{"formula": "BaSr2Cl6", "sg": "P-6", "case": "-4.5% biaxial strain in the (0001) plane, other dimensions held", "xc": "HSE06@PBE", "computed smallest valence-to-conduction band gap at the same k-point [eV]": 6.037}
{"formula": "AlCo", "sg": "#166", "case": "+2% biaxial strain in the (0001) plane, other dimensions held", "xc": "PBEsol", "density of states N(E) averaged over approximately E_F ± 0.2 eV [states/eV per atom]": 0.877, "mean magnitude of the group velocity on the Fermi surface [10⁵ m/s]": 3.480, "degree of spin polarisation around E_F [%]": -34.41, "maximum local spin moment [Bohr magnetons]": 0.684, "E_strained − E_unstrained [meV/atom]": 9.837, "average in-plane stress (tensile positive) [GPa]": 6.504}
{"formula": "ordered MoSeTe0.25S0.75", "sg": "#8", "xc": "GFN1-xTB (tight binding)", "average electron effective mass [m0]": 0.92}
{"formula": "C5Nb5Ti", "sg": "#8", "xc": "PBE", "density of states N(E) averaged over approximately E_F ± 0.4 eV [states/eV per atom]": 0.296}
{"formula": "C2K2Pt", "sg": "#164", "xc": "GLLB-SC", "remark": "doubtful", "reciprocal of the direction-averaged inverse hole effective mass [m0]": 0.588}
{"formula": "Al2Cu", "sg": "I4/mmm", "case": "at 9 GPa", "xc": "PBE", "density of states N(E) averaged over approximately E_F ± 0.2 eV [states/eV per atom]": 0.362}
{"formula": "cubic LaO3Ti", "xc": "revPBE", "average volume per atom [Å³ per atom]": 13, "observed": "volume = 12.05 Å³/atom (diffraction)"}
{"formula": "TlAsO4", "sg": "I-4", "xc": "LDA", "remark": "doubtful: it relaxed to a cell whose proportions differ from the given one's by over 8%", "average volume per atom [Å³ per atom]": 16}
{"formula": "ordered Cd0.25Hg0.25Zn0.5S", "sg": "#156", "case": "-1% biaxial strain in the (0001) plane", "xc": "r2SCAN", "E_strained − E_unstrained [meV/atom]": 1.676, "average in-plane stress (tensile positive) [GPa]": -1.110}
{"formula": "BaNCSCl", "sg": "P21/m", "xc": "PBE+D3(BJ)", "computed smallest valence-to-conduction band gap at the same k-point [eV]": 4.208}
{"formula": "Ca2Sb", "sg": "I4/mmm", "case": "on the lattice of La2Sb", "xc": "PBEsol", "G_H [GPa]": 24.64, "VRH-averaged elastic modulus E [GPa]": 57.53, "single-crystal elastic constant C11 [GPa]": 67.53, "single-crystal elastic constant C12 [GPa]": 22.69, "single-crystal elastic constant C13 [GPa]": 10.30, "single-crystal elastic constant C33 [GPa]": 45.93}
{"formula": "CoRhRuTa", "sg": "#47", "xc": "LDA (VWN)", "density of states N(E) averaged over approximately E_F ± 0.2 eV [states/eV per atom]": 0.920, "mean magnitude of the group velocity on the Fermi surface [10⁵ m/s]": 3.854}
{"formula": "InGaPSb", "sg": "R3m", "xc": "PW91", "remark": "without LO-TO splitting", "maximum zone-center phonon frequency (no LO-TO splitting) [cm⁻¹]": 319}
{"formula": "AlGaO3", "sg": "#161", "case": "+1.2% biaxial strain in the (0001) plane", "xc": "PBEsol", "cell parameter a [Å]": 4.949, "lattice parameter c [Å]": 13.10, "theoretical density [g cm⁻³]": 5.187, "mean NN distance [Å]": 1.899, "minimum first-shell coordination distance d_min of O [Å]": 1.891, "largest O–ligand distance in the first coordination shell [Å]": 2.106}
{"formula": "NaLiNbO2", "sg": "P3m1", "xc": "MACE-MPA-0 (machine-learned potential)", "average volume per atom [Å³ per atom]": 13}
{"formula": "wurtzite HgTe", "case": "on the lattice of CdTe", "xc": "PBEsol", "bulk modulus B [GPa]": 45, "observed": "unstrained HgTe (cubic ZnS type, F-43m): bulk modulus = 44 GPa (mean cation polyhedral modulus, equals crystal's by symmetry)"}